Calculated properties

Task: estimate the DFT (PBEsol) result for V3Mo3Si2 (R32).
Answer: phonon-induced electrical resistivity parallel to the basal plane at 300 K 38.60 uOhm cm, phonon resistivity ρ_ph parallel to c at T = 300 K 34.60 uOhm cm, electron-phonon mass enhancement parameter λ 0.345 and electronic MFP λ_e (T = 300 K) 5.292 nm

Q: What does hybrid DFT (HSE06) give for Ca1 Te2 Zn1 (P-31m) (remark: doubtful: the cell and its end members may not have kept one structure)?
A: The ΔE_mix vs. P63/mmc CaTe and P63/mmc ZnTe is 80.08 meV per atom.

Task: estimate the rev-vdW-DF2 result for In4AuSb5 (R3m).
Answer: calculated E_g 0.00 eV

Q: What does hybrid DFT (HSE06) give for In2 O3 (R-3)?
A: The mean atomic volume is 13.4 Å³ per atom.
Measurements on In2 O3 (R-3c) find a volume of 12.61 Å³/atom (diffraction).

Q: What does hybrid DFT (HSE06) give for Al2 Co1 Ni3 (P2/m)?
A: The magnetic moment is 0.56 Bohr magnetons per atom.

Task: estimate the DFT-LDA result for Li2 S2 Sr1 (P-3m1).
Answer: mean atomic volume 19.1 Å³ per atom

Q: What does DFT (r2SCAN) give for Ga1 Rh1 S1 (Pmn2_1) (-1% uniaxial strain parallel to [010]) (remark: without LO-TO splitting)?
A: The ω_max(Γ) is 403 cm^-1.

Task: estimate the PET-MAD-S 1.6 (machine-learned potential) result for Mg3 Se1 Te3 Zn1 (Pmm2).
Answer: E_f -1.01 eV per atom

Task: estimate the WC result for Cl6 Cu2 In1 Tl1 (R-3).
Answer: electron band mass 0.44 m_0

Task: estimate the hybrid DFT (HSE06) result for O5 Pb1 Sr1 Zr1 (P-1) (fixed CaZrPbO5 cell).
Answer: calculated E_g 2.97 eV

Q: What does DFT (PBEsol) give for CaF2 (Fm-3m) (+1% uniaxial strain along [110])?
A: The strain energy is 0.397 meV per atom and the tension-positive uniaxial stress is 0.956 GPa.

Q: What does SevenNet-0 (machine-learned potential) give for Co2 Ga2 Ge1 (P-3m1)?
A: The shear modulus (VRH average) is 36.67 GPa, the Hill-averaged Young's modulus is 100.9 GPa, the elastic stiffness coefficient c11 is 181.7 GPa, the elastic stiffness coefficient c12 is 117.0 GPa, the elastic stiffness coefficient c13 is 101.8 GPa and the elastic stiffness coefficient c33 is 221.5 GPa.

Q: What does DFT (r2SCAN) give for Ca1 P1 Pt1 (P6_3/mmc)?
A: The mean atomic volume is 20.0 Å³ per atom.

Q: What does MS-B86bl give for Al2 In1 P3 (P3m1)?
A: The mean atomic volume is 22.5 Å³ per atom.

Task: estimate the DFT-LDA result for Cu1 O1 Ti2 Zr1 (I4/mcm) (fixed ZrTi2PdO cell).
Answer: calculated E_g 0.00 eV

Q: What does DFT (r2SCAN) give for Cu1 Sc1 Te2 (R3m) (remark: doubtful: the gap is so narrow that the bands may be inverted)?
A: The electron band mass is 0.60 m_0.

Q: What does MS-B86bl give for Ca1 O1 (F-43m)?
A: The mean atomic volume is 18.6 Å³ per atom.
When Ca1 O1 (Fm-3m) is measured, the volume is 13.91 Å³/atom (diffraction).

Q: What does PET-OMAD-S (machine-learned potential) give for Br1 Cl7 Sr4 (P-43m)?
A: The v_t (polycrystal) is 2.017 km/s and the Θ_D (elastic) is 221.7 K.

Q: What does DFT (PBEsol) give for As1 Ir1 Te1 (Pmn2_1) (ε_biax = +1% in the (100) plane)?
A: The min. optical phonon freq. at Γ (imag. as negative) is 94.70 cm^-1.

Task: estimate the DFT (PBEsol) result for Ga1 La1 Se2 (P2_1) (ε_biax = +2% in the (001) plane).
Answer: strain energy 7.146 meV per atom and half-trace of the in-plane stress tensor (compression negative) 2.324 GPa

Q: What does optPBE-vdW give for 3R graphite (C)?
A: The calculated E_g is 0.00 eV.
As measured, C (phase not stated) has a band gap of 5.5 eV (indirect).

Q: What does GW (G0W0@r2SCAN) give for Cd5MgS5Se (P3m1)?
A: The calculated E_g is 2.47 eV.

Task: estimate the DFT (r2SCAN) result for Ta5 Ti1 (P2/m).
Answer: density of electronic states g(E) within roughly 0.4 eV on either side of the Fermi level 1.364 states/eV per atom

Task: estimate the hybrid DFT (HSE06) result for Ag2 Al1 Cu1 (P4mm).
Answer: E_f -0.08 eV per atom

Task: estimate the DFT (PBEsol) result for As4 Mn1 Ru1 (P2/m).
Answer: density of electronic states g(E) within roughly 0.2 eV on either side of the Fermi level 0.309 states/eV per atom, degree of spin polarisation around E_F -93.42 %, shear modulus (VRH average) 105.8 GPa, Hill-averaged Young's modulus 258.4 GPa, largest local spin magnetic moment μ_spin 1.079 Bohr magnetons and Poisson's ratio (Voigt–Reuss–Hill average) 0.221

Task: estimate the MS2 result for Au1 Cu1 Pd8 (Cmmm).
Answer: density of electronic states g(E) within roughly 0.4 eV on either side of the Fermi level 1.327 states/eV per atom

Task: estimate the DFT-LDA result for Ga1 Ge2 In1 O7 (Imma).
Answer: mean atomic volume 9.8 Å³ per atom

Q: What does GW (G0W0@HSE06) give for Cl3 Cs2 K1 (P-3m1)?
A: The calculated lowest direct band-gap energy E_dir is 7.919 eV.

Task: estimate the r2SCAN+D3(BJ)-ATM result for Ba2 Se4 Si1 (P2_1/m).
Answer: E_f -1.72 eV per atom

Task: estimate the hybrid DFT (HSE06) result for Bi1 In1 Te3 (P2_1/m).
Answer: calculated lowest direct band-gap energy E_dir 1.065 eV

Task: estimate the PET-MAD-S 1.6 (machine-learned potential) result for C4 Nb3 Ta2 W1 (Pm).
Answer: v_t (polycrystal) 3.325 km/s and Θ_D (elastic) 473.4 K

Q: What does DFT (PBEsol) give for Br1 Cl1 H4 O2 Sr1 (Cm)?
A: The mean atomic volume is 18.2 Å³ per atom.